Computed values

[MACE-MPA-0 (machine-learned potential)] Tl2MgCaBr5Cl (P1): volume = 32.2 Å³ per atom
[SCAN+rVV10] HfPdGa (P-6m2): volume = 16.5 Å³ per atom [lab value: HfPdGa (P-62c): volume = 16.99 Å³/atom (293 K, diffraction)]
[optB88-vdW+U] Cu2CdSiSSe3 (Cm): volume = 22.2 Å³ per atom
[DFT-r2SCAN] CdMg6O7 (I4/mmm): volume = 10.0 Å³ per atom